Computed values

Compound	Symmetry	Case	Method	Remark	Result	lab value
HfZrSe2Te2	#164	(0001) biaxial strain, ε = -1%	rev-vdW-DF2	-	D(E) averaged from about 0.4 eV below to about 0.4 eV above EF 0.286 states/eV per atom; strain energy Es 2.026 meV/atom; average in-plane stress (tensile positive) -1.080 GPa	-
MgCdBe2Te4	#156	-	TASK	doubtful	electron effective mass m* 0.27 m₀	-
rorisite (CaFCl)	#129	under biaxial strain of +2.4% in the (001) plane, other dimensions fixed	DFT-HSE06	-	calculated minimum vertical band gap 7.349 eV	-
layered lithium niobite	-	-3.6% [11-20] uniaxial strain	DFT-HSE06	-	V/N 9.2 Å3/atom	unstrained LiNbO2 (P63/mmc): volume = 9.66 Å³/atom (diffraction)